Formula; Symmetry; Case; lab value; Theory; Result
cesium nonachlorodibismuthate; P-3m1; -; -; r2SCAN with spin-orbit coupling; "r2SCAN spin splitting at the valence band maximum 0.000 meV; Rashba parameter at the VBM (r2SCAN) 0.00 eV Å; spin splitting at the bottom of the conduction band with the r2SCAN meta-GGA 0.000 meV; r2SCAN Rashba coefficient αR at the CBM 0.00 eV Å; ΔE_valley (VBM, r2SCAN) 0.000 meV"
Cu2MgCo3O8; R-3m; double counting: following, kelvin: 1200; -; PBEsol+DMFT at 1200 K; spectral weight on magnetic ions normalised to the total at the poorer edge of the DMFT energy gap, assigned 0 if there is no gap or a broad band sets it 0.0 %
TlCu3S2; C2/m; -; -; r2SCAN+rVV10; "density 7.25 g/cc; E_compound − E_competing phases 8 meV/atom; atomisation energy per atom 3.77 eV per atom"
Ca2Rh3Al; R-3m; -; -; DFT-r2SCAN; magnetization M 0.00 μB/atom
PbB2O3F2; P63cm; -; -; r2SCAN+rVV10; enthalpy of formation -2.64 eV per atom
Cs4SnF6; C2; -; -; r2SCAN+rVV10; enthalpy of formation -2.74 eV per atom
GdIr6SnB2; P4/mmm; -; -; DFT-PBE; average volume per atom 14.9 A^3/atom
Pb2SnF6; Pm; -; -; DFT-r2SCAN; magnetization M 0.00 μB/atom
ordered Sr0.5Ca0.5At2; P2/m; -; -; r2SCAN+rVV10; average volume per atom 46.6 A^3/atom
V2O3(OH); Pm; -; -; r2SCAN+U+rVV10; average volume per atom 9.0 A^3/atom
Pd7Ga2; C2/m; -; -; DFT-PBE; average volume per atom 15.1 A^3/atom
HgPdS2; P21/c; -; -; DFT-r2SCAN; average volume per atom 20.9 A^3/atom
bismuth trifluoride; R-3c; -; BiF3 (Fm-3m): volume = 12.09 Å³/atom (295 K, diffraction); r2SCAN+rVV10; average volume per atom 17.8 A^3/atom
LaAcPt2Ge6; P4mm; -; -; DFT-r2SCAN; average volume per atom 20.7 A^3/atom
potassium chromite; R-3m; -; -; DFT-HSE06; "band gap narrowing due to parallel spin alignment (HSE06) 0.73 eV; HSE06 band gap in the ferromagnetic state 4.06 eV"
double perovskite Sr2InSbO6; -; -; -; DD-r2SCANH with spin-orbit coupling; offset of the lowest direct gap above the band gap computed with DD-r²SCANH 0.05 eV